First-principles data

We ran PBEsol on α-SeSn [Pnma] and found that its volume is 25.9 Å³/atom. In experiments on SeSn (Fm-3m), the volume is 27.27 Å³/atom (diffraction).

We ran RPBE on C$_{2}$NiY [Amm2] and found that its volume is 12.5 Å³/atom.

We ran r2SCAN on rhombohedral Bi2Se3 [R-3m] and found that its volume is 30.2 Å³/atom. In experiments on it, the volume is 28.38 Å³/atom (diffraction).

We ran RPBE on Heusler GaNbNi$_{2}$ [Fm-3m] and found that its volume is 13.7 Å³/atom.

We ran rVV10 on ClO$_{3}$Rb [R3m] and found that its volume is 17.1 Å³/atom. As measured, it has a volume of 17.51 Å³/atom (diffraction).

We ran vdW-DF-cx on corundum-type O$_{3}$V$_{2}$ [R-3c] and found that its volume is 9.4 Å³/atom. As measured, it has a volume of 9.91 Å³/atom (diffraction).

When orthorhombic Ag$_{8}$Se$_{6}$Sn is calculated with rev-vdW-DF2 (remark: it relaxed far from the starting structure), the volume is 23.0 Å³/atom. As measured, Ag8Se6Sn (Pmn21) has a volume of 22.80 Å³/atom (diffraction).

When argyrodite-type Ag$_{7}$AsS$_{6}$ is calculated with HSE06, the volume is 20.7 Å³/atom. In the lab, it shows a volume of 20.52 Å³/atom (diffraction).